First-principles data

Calculations on the (11-20) surface of ScAlN2 (R-3m) (4.6 Å film) with GGA-PBE yield a conduction band minimum below the vacuum level of 3.41 eV.
Calculations on Pb on the Ir site (Pb_Ir) in IrLaGe (I41md) (1/10 substitution) with r²SCAN+rVV10 yield a density of states within about 0.4 eV of the Fermi energy of 0.650 states/eV per atom.
Calculations on a two-dimensional (2D) nanosheet of BiSb3Se2Te4 (Cm) (1-layer) with PBE+D3(BJ) yield a ⟨dNN⟩ of 2.980 Å, a distance between the outermost atomic planes of 7.147 Å, a unit-cell edge length a of 4.192 Å and a b of 7.264 Å.
With GGA-PBEsol, we obtain for Pd2Co3 (C2/m) a volume per atom of 12.2 Å^3/atom.
With HSE06@PBE, we obtain for the (100) surface of GeSiO4 (Pmn21) (8.3 Å film) a theoretical min. direct gap of 2.990 eV.
With GGA-PBE, we obtain for Cd8S4Te3Se (P3m1) a mixing energy relative to Cd2SSe and Cd2STe in the P3m1 structure of 1.597 meV atom⁻¹.
Calculations on orthorhombic PdS2 with rev-vdW-DF2 yield a unit-cell edge length a of 5.524 Å, a b of 5.601 Å, a c-axis lattice parameter of 7.404 Å, a ρ_calc of 4.944 g/cc, a ⟨dNN⟩ of 2.189 Å and a mean layer spacing of 3.702 Å. When it is measured, a = 5.46, b = 5.541, c = 7.531 Å (powder, on the paper's own axes) and the density is 4.91 g/cm³.
With DFT-LDA, we obtain for Ge on the Ga site (Ge_Ga) (site 5 of 6) in Ga3InTeSe3 (P1) (1/12 substitution) (remark: doubtful) a total magnetic moment per cell of 0.000 Bohr magnetons and a maximum local spin moment of 0.000 Bohr magnetons.
With GGA-PBE, we obtain for MgP2Mo2O10 (P1) a maximum local spin moment of 0.960 Bohr magnetons.
Calculations on Ga on the Si site (Ga_Si) (next to 4 Si and 4 Ti) in Ti3ZrSi8 (Amm2) (1/24 substitution) with r²SCAN yield a density of states within about 0.4 eV of the Fermi energy of 0.253 states/eV per atom.
Calculations on ZrTiSe2Te2 (Pm) with optB88-vdW yield a density of states within about 0.4 eV of the Fermi energy of 0.354 states/eV per atom.
Calculations on TiSnSi8C10 (R3m) with r²SCAN+rVV10+SOC yield a formation enthalpy of -0.13 eV atom⁻¹.
Calculations on the (11-20) face of AlGa2P2As (P3m1) (3.9 Å thick) with GGA-PBE yield a conduction band minimum below the vacuum level of 3.69 eV.
With GGA-PBE, we obtain for SiGeN2O (Cc) a ρ_calc of 3.647 g/cc, a ⟨dNN⟩ of 1.708 Å, a unit-cell edge length a of 9.212 Å, a b of 5.687 Å, a c-axis lattice parameter of 5.032 Å and a lattice parameter β (conventional cell) of 90.72 deg.
Calculations on AlSc3N4 (I4/mmm) with GGA-PBE yield a unit-cell edge length a of 4.448 Å and a c-axis lattice parameter of 8.766 Å.
With MACE-MPA-0+D3(BJ) (machine-learned potential), we obtain for a neutral Sb vacancy defect (Vac_Sb) (site 2 of 2) in In5P3Sb2 (Cm) (30-atom cell, chemical potentials of the pure elements) an energy of formation of 1.24 eV.
Calculations on Al4AsSb3 (Amm2) with GGA-PBEsol yield a volume per atom of 27.5 Å^3/atom.
Calculations on a neutral Zn vacancy defect (Vac_Zn) (site 4 of 6) in Zn2SSe (P3m1) (48-atom cell, chemical potentials of the pure elements) with DFT-LDA (remark: doubtful: it includes the strain energy of another functional's geometry) yield an energy of formation of 3.72 eV.
Calculations on Mo substituting for Ta (site 2 of 3) in Ta3NbN4 (Pmm2) (1 in 12) with GGA-PBE yield a unit-cell edge length a of 2.948 Å, a b of 5.775 Å, a c-axis lattice parameter of 5.111 Å, a mean dopant-site bond length (CN = 6) of 2.230 Å and a relative variation of the volume per atom of -0.468 %.
With HSE03, we obtain for the (11-20) face of SnMgN2 (P3m1) (6.9 Å thick) a conduction band minimum below the vacuum level of 4.61 eV.
With GGA-PBE, we obtain for H substituting for N (next to 4 Hf and 2 Ti) in HfTiN2 (P4/mmm) (under +2% of biaxial strain in the (001) plane, 1 in 16) a density of states within about 0.4 eV of the Fermi energy of 0.420 states/eV per atom.
With r²SCAN, we obtain for a neutral N vacancy defect (Vac_N) (site 3 of 6) in Mo5W3N8 (Cm) (32 atoms per supercell) an average outward breathing displacement of the defect's nearest neighbours of 0.031 Å and a max. displacement of host atoms of 0.182 Å.
Calculations on a neutral boron antisite on the copper site in CuBS2 (I-42d, #122) (32-atom cell) with GGA-PBEsol (remark: doubtful) yield a theoretical maximum gap around the Fermi energy of 0.770 eV. Experimentally, CuBS2 (I-42d) has an optical gap of 3.61 eV (at an unstated temperature, by diffuse reflectance, on a powder).
Calculations on the (110) face of thortveitite-type In2Si2O7 (15.7 Å thick) with rSCAN yield a VBM depth below vacuum of 7.65 eV.
Calculations on a neutral Pt vacancy defect (Vac_Pt) in Pt2SrBaAs2 (P-3m1) (24 atoms per supercell) with GGA-PBEsol (remark: doubtful) yield a density of states within about 0.4 eV of the Fermi energy of 0.520 states/eV per atom.
With r²SCAN, we obtain for Bi on the Sn site (Bi_Sn) (next to 6 S) in Sn3TiS7Se (Cm) (1/6 substitution) a substitutional energy of 1.18 eV.
With GGA-PBE, we obtain for the (11-20) surface of HfSiC2 (P3m1) (8.3 Å film) a VBM depth below vacuum of 3.87 eV.
With r²SCAN, we obtain for a neutral Al vacancy defect (Vac_Al) in AlGa2As2Sb (Imm2) (30-atom cell, chemical potentials of the pure elements) an energy of formation of 2.76 eV.
With r²SCAN, we obtain for the (100) face of Mn2CaGe2 (I4/mmm) (7.9 Å thick) a density of states within about 0.2 eV of the Fermi energy of 0.601 states/eV per atom, a spin polarization near EF of -14.15 % and a maximum local spin moment of 3.530 Bohr magnetons.
Calculations on the (110) face of VTiSi4 (F222) (4.1 Å thick) with DFT-LDA yield a density of states within about 0.2 eV of the Fermi energy of 0.700 states/eV per atom.
Calculations on the (110) face of B20 GaPt (3.5 Å thick) with MACE-MPA-0 (machine-learned potential) yield an E_surf of 0.99 J/m2.
With GGA-PBE, we obtain for Sn2GeC (P-4m2) a density of states within about 0.4 eV of the Fermi energy of 0.217 states/eV per atom and a mixing energy relative to SnC and SnGe in the F-43m structure of 240.5 meV atom⁻¹.